triclinic Co(CH4N2S)2(SCN)2 (P-1) was studied in r2SCAN+rVV10, where its volume equals 11.8 Å³ per atom. As measured, it has a volume of 12.28 Å³/atom (293 K, diffraction).
Gd5As2O10Br (C2/m) was studied in DFT (r2SCAN), where its Neel temperature equals 5.5 K, its mean field temperature equals 11 K, its Curie Weiss temperature equals -16 K, its magnon bandwidth equals 0.95 meV, its fastest magnon speed equals 0.24 km/s and its slowest magnon speed equals 0.17 km/s.